DFT results

We ran r2SCAN on Co2Ni2Pt5 (space group I4/mmm) and found that its ρ is 16.58 g/cm^3, its ΔE vs. competing phases is 5 meV atom⁻¹, its cohesive energy Ec is 5.38 eV/atom and its D(EF) is 0.90 per eV per atom.
When CuAu-ordered Ga2SbAs (space group P-4m2) is calculated with G0W0 with spin-orbit coupling, the calculated electronic band gap is 0.5 eV. Measurements on GaAs0.5Sb0.5 (alloy, F-43m) find a band gap of 0.81 eV.
We ran HSE06 with spin-orbit coupling on AgIn5Se4S4 (space group F-43m) and found that its calculated electronic band gap is 0.0 eV.
We ran r2SCAN on Ti7InB12Sb (space group P3m1) and found that its calculated electronic band gap is 0.0 eV.
When LaYCu6Ga4Rh4O24 (space group P23) is calculated with r2SCAN, the V/N is 10 Å³/atom.
We ran r2SCAN on TiPd (space group Pnma) and found that its V/N is 16 Å³/atom. As measured, TiPd (Pm-3m) has a volume of 16.08 Å³/atom (diffraction).
When CaB6 (space group Pm-3m) (no spin) is calculated with r2SCAN, the bulk modulus is 155 GPa. Experimentally, CaB6 (Pm-3m) has a bulk modulus of 170 GPa (powder, synchrotron XRD in a diamond anvil cell at room temperature).
When Y3NbO7 (space group P1) is calculated with r2SCAN, the bulk modulus is 155 GPa.
When CaLaMgGaO5 (space group P212121) is calculated with HSE06, the V/N is 13 Å³/atom.
We ran r2SCAN on Co2Ge3 (space group P-3m1) and found that its formation energy per atom is 0.1 eV/atom.
We ran r2SCAN on Mn3O(SeO3)3 (space group C2/m) (remark: the magnetic order is undecided) and found that its maximum atomic magnetic moment μ_max is 4.00 Bohr magnetons, its Js is 0.17 T, its absolute spin polarisation at the Fermi level is 56 % and its energy by which FM order is favored over the best competing order is -7 meV per magnetic atom.
We ran r2SCAN on YV17B36 (space group P6/mmm) (no spin) and found that its formation energy per atom is -0.7 eV/atom.